Calculated properties

Formula	Space group	System	Theory	Remark	Result	expt.
PbGeSSe	R3m	-	PBEsol	-	calculated density 6.864 g/cm³; nearest-neighbor distance averaged over all atoms 2.780 Å; unit-cell edge length a 4.032 Å; c 20.15 Å; mean Ge-site bond distance (CN = 6) 2.770 Å	-
SrZn2N2	P-3m1	-	r2SCAN	-	calculated density 6.064 g/cm³; nearest-neighbor distance averaged over all atoms 2.234 Å; unit-cell edge length a 3.534 Å; c 6.237 Å; mean N-site bond distance (CN = 4) 2.141 Å	-
GeBi2Ga2S7	#164	-	rVV10	-	calculated density 5.200 g/cm³; nearest-neighbor distance averaged over all atoms 2.652 Å; unit-cell edge length a 3.844 Å; c 21.32 Å; mean first-shell distance ⟨R⟩ for the S site 2.735 Å	-
SrSnO3	#74	at a pressure of 7.5 GPa	PBE	-	calculated density 6.430 g/cm³; nearest-neighbor distance averaged over all atoms 2.137 Å; minimum Sn–neighbor distance d_min 2.057 Å	SrSnO3 (perovskite, Pnma) at ambient pressure: density 6.434 g/cm³ (from unit-cell volume)
CrSi2	I4/mmm	-	PBE	-	calculated density 5.029 g/cm³; nearest-neighbor distance averaged over all atoms 2.470 Å; unit-cell edge length a 3.080 Å; c 7.528 Å; minimum Cr–neighbor distance d_min 2.500 Å	CrSi2 (P6222): density 4.98 g/cm³ (300 K)
W2CuPt	Pmm2	-	r2SCAN	-	calculated density 17.74 g/cm³; nearest-neighbor distance averaged over all atoms 2.678 Å; unit-cell edge length a 2.708 Å; unit-cell parameter b 4.425 Å; c 4.894 Å; mean Cu-site bond distance (CN = 12) 2.741 Å	-
RuCoSi2	#123	-	PBE	-	calculated density 7.652 g/cm³; nearest-neighbor distance averaged over all atoms 2.456 Å; unit-cell edge length a 2.902 Å; c 5.569 Å; mean Ru-site bond distance (CN = 14) 2.674 Å	-
Co3Cu3Al2	#69	-	PBEsol	-	calculated density 7.752 g/cm³; nearest-neighbor distance averaged over all atoms 2.487 Å; unit-cell edge length a 7.019 Å; unit-cell parameter b 7.050 Å; c 7.297 Å; mean Cu-site bond distance (CN = 12) 2.518 Å	-
InSbNAs	R3m	-	PBEsol	-	calculated density 5.527 g/cm³; nearest-neighbor distance averaged over all atoms 2.365 Å; unit-cell edge length a 3.647 Å; c 25.47 Å; mean first-shell distance ⟨R⟩ for the Sb site 2.622 Å	-
PbSiO4	F-43m	-	PBE	-	calculated density 3.338 g/cm³; nearest-neighbor distance averaged over all atoms 1.689 Å; unit-cell edge length a 8.413 Å; mean Pb-site bond distance (CN = 4) 2.020 Å	-
IrP2	P21/c	-	r2SCAN	-	calculated density 9.204 g/cm³; nearest-neighbor distance averaged over all atoms 2.254 Å; unit-cell edge length a 5.772 Å; unit-cell parameter b 5.808 Å; c 5.871 Å; conventional unit-cell parameter β 111.3 °	density 9.25 g/cm³ (arsenopyrite, 298 K), a = 5.74, b = 5.79, c = 5.85 Å (powder, on the paper's own axes)
Li2S	#136	-	r2SCAN+D3(BJ)	doubtful	calculated density 1.452 g/cm³; unit-cell edge length a 5.199 Å; c 3.887 Å	Li2S (Fm-3m): density 1.66 g/cm³
PbZnTe2	#166	-	r2SCAN	-	calculated density 7.611 g/cm³; nearest-neighbor distance averaged over all atoms 2.994 Å; unit-cell edge length a 4.296 Å; c 21.61 Å; mean Pb-site bond distance (CN = 6) 3.230 Å	-
K3Mo2O7I	#194	-	PBEsol	-	calculated density 3.602 g/cm³; nearest-neighbor distance averaged over all atoms 2.138 Å; unit-cell edge length a 6.096 Å; c 15.70 Å; mean I-site bond distance (CN = 26) 3.810 Å	-
PbMgO2	#99	-	rev-vdW-DF2	-	calculated density 6.248 g/cm³; nearest-neighbor distance averaged over all atoms 2.104 Å; unit-cell edge length a 3.993 Å; c 4.393 Å; mean Mg-site bond distance (CN = 4) 2.024 Å	-
ScBi2FeO6	R3	-	PBE	-	calculated density 7.532 g/cm³; nearest-neighbor distance averaged over all atoms 2.069 Å; unit-cell edge length a 5.709 Å; c 14.41 Å; mean Fe-site bond distance (CN = 6) 2.086 Å	-
AuInO2	#166	-	PBEsol	-	calculated density 9.731 g/cm³; unit-cell edge length a 3.314 Å	-
ZrPtGe2	#26	-	PBEsol	-	calculated density 10.20 g/cm³; nearest-neighbor distance averaged over all atoms 2.604 Å; unit-cell edge length a 3.184 Å; unit-cell parameter b 6.824 Å; c 6.466 Å; mean Pt-site bond distance (CN = 6) 2.598 Å	-
Ti2MoNi	#123	-	PBEsol	-	calculated density 7.309 g/cm³; nearest-neighbor distance averaged over all atoms 2.641 Å; unit-cell edge length a 3.090 Å; c 5.960 Å; mean Ni-site bond distance (CN = 8) 2.637 Å	-
CoNiSi4	R-3m	-	PBE	-	calculated density 4.899 g/cm³; nearest-neighbor distance averaged over all atoms 2.311 Å; unit-cell edge length a 3.805 Å; c 18.65 Å; mean Co-site bond distance (CN = 8) 2.313 Å	-
Cs2BaZrS4	#164	-	PBE	-	calculated density 4.100 g/cm³; nearest-neighbor distance averaged over all atoms 3.002 Å; unit-cell edge length a 4.130 Å; c 17.07 Å; mean Zr-site bond distance (CN = 6) 2.709 Å	-
B2 CoFe	Pm-3m	-	PBEsol	-	calculated density 8.584 g/cm³; nearest-neighbor distance averaged over all atoms 2.434 Å; unit-cell edge length a 2.811 Å; mean Fe-site bond distance (CN = 12) 2.560 Å	density 8.2 g/cm³ (wairauite), a = 2.86 Å (wairauite)
ScGaO3	#161	-	PBE	-	calculated density 4.924 g/cm³; nearest-neighbor distance averaged over all atoms 1.978 Å; unit-cell edge length a 5.221 Å; c 13.94 Å; mean Sc-site bond distance (CN = 6) 2.129 Å	-
Sn3N4	#220	-	PBEsol	-	calculated density 6.680 g/cm³; nearest-neighbor distance averaged over all atoms 2.058 Å; unit-cell edge length a 7.428 Å; minimum Sn–neighbor distance d_min 2.058 Å	Sn3N4 (γ, spinel, Fd-3m): density 7.42 g/cm³
SrCaO2	#62	-	PBEsol	-	calculated density 4.260 g/cm³; nearest-neighbor distance averaged over all atoms 2.338 Å; unit-cell edge length a 6.045 Å; unit-cell parameter b 3.491 Å; c 11.80 Å; mean Ca-site bond distance (CN = 4) 2.269 Å	-
AlBAs2	P3m1	-	PBE+D3(BJ)	-	calculated density 4.448 g/cm³; nearest-neighbor distance averaged over all atoms 2.198 Å; unit-cell edge length a 3.430 Å; mean As-site bond distance (CN = 3) 2.259 Å	-
LaInGa	#187	-	PBEsol	-	calculated density 6.963 g/cm³; nearest-neighbor distance averaged over all atoms 2.870 Å; unit-cell edge length a 4.511 Å; c 4.378 Å; mean In-site bond distance (CN = 3) 2.604 Å	-
rhombohedral NdAlO3	-	-	PBE	-	calculated density 6.753 g/cm³; nearest-neighbor distance averaged over all atoms 2.007 Å; unit-cell edge length a 5.359 Å; c 13.01 Å; mean Nd-site bond distance (CN = 12) 2.679 Å	density 6.89 g/cm³ (perovskite, from unit-cell volume), a = 5.322, c = 12.916 Å
CoAl2	#164	-	PBEsol	-	calculated density 4.691 g/cm³; nearest-neighbor distance averaged over all atoms 2.428 Å; unit-cell edge length a 2.759 Å; c 6.063 Å; mean Co-site bond distance (CN = 6) 2.428 Å	-
YIn3N4	Cmmm	-	PBE	-	calculated density 7.562 g/cm³; nearest-neighbor distance averaged over all atoms 2.347 Å; unit-cell edge length a 6.697 Å; unit-cell parameter b 9.448 Å; c 3.397 Å; mean In-site bond distance (CN = 6) 2.371 Å	-
Cs2Zn3N2Te	#191	-	PBE	-	calculated density 4.082 g/cm³; nearest-neighbor distance averaged over all atoms 2.502 Å; unit-cell edge length a 6.407 Å; c 7.065 Å; mean Te-site bond distance (CN = 6) 3.699 Å	-
γ-AgI	-	initialized as B3 (zinc blende)	PBE+D3(BJ)	-	calculated density 5.687 g/cm³; nearest-neighbor distance averaged over all atoms 2.813 Å; unit-cell edge length a 6.497 Å; minimum Ag–neighbor distance d_min 2.813 Å	density 5.683 g/cm³ (miersite (α), 303 K), a = 6.504 Å (X-ray diffraction)